Simulation summary

Compound & Symmetry & Case & Functional & Cell volume per atom [Å3/atom] & experimental value \\
\hline
Li2NbPO6 & R3 & - & optB88-vdW & 9.6 & - \\
NbW2CN2 & Cm, no. 8 & +0.75% biaxial strain in the (001) plane & rev-vdW-DF2 & 10.6 & - \\
LuTaO4 (lutetium tantalum oxide) & Immm, no. 71 & - & PBEsol & 12.8 & LuTaO4 (P2/c): volume 11.92 Å³/atom (diffraction) \\
Cu2AsBr & P3m1, no. 156 & -3% uniaxial strain along [11-20] & PBE & 21.0 & - \\
MgZnO2 (magnesium zinc oxide) & R-3m, no. 166 & -1.5% biaxial strain in the (0001) plane & SevenNet-0 (machine-learned potential) & 9.7 & - \\
WMoS4 & R3m & +2.4% biaxial strain in the (0001) plane & PBE+D3(BJ) & 17.9 & - \\
ZrNi & P-6m2 & at 7.5 GPa & PBEsol & 16.5 & ZrNi (Cmcm) at ambient pressure: volume 16.65 Å³/atom (diffraction) \\
Cu3As (copper arsenide) & I-43d, no. 220 & -1.5% uniaxial strain along [001] & PET-OMAD-S (machine-learned potential) & 13.4 & unstrained Cu3As (I-43d): volume 13.91 Å³/atom (diffraction) \\
rutile GeO2 & P42/mnm & +1% biaxial strain in the (001) plane & rigid-ion Morse (force field) & 9.5 & unstrained GeO2 (P42/mnm): volume 9.22 Å³/atom (diffraction) \\
La2O2Te & I4/mmm, no. 139 & - & MACE-MPA-0 (machine-learned potential) & 22.2 & volume 22.26 Å³/atom (diffraction) \\
HfSiC2 & P63mc, no. 186 & +3% uniaxial strain along [11-20] & PBEsol & 13.1 & - \\
Ru-Pt compound RuPt & P4/mmm, no. 123 & - & PBEsol & 14.1 & - \\
HfNiSi2 (hafnium nickel silicide) & Pmn21, no. 31 & -0.75% uniaxial strain along [100] & PBE & 14.2 & - \\
Y4Ga3AlN8 (yttrium gallium aluminum nitride) & P-4, no. 81 & - & PET-MAD-S 1.6 (machine-learned potential) & 14.0 & - \\
InAlP2 (indium aluminum phosphide) & P-4m2, no. 115 & - & PW91 & 23.4 & - \\
Ni3Pd & Fm-3m & at 5 GPa & SevenNet-0 (machine-learned potential) & 11.7 & - \\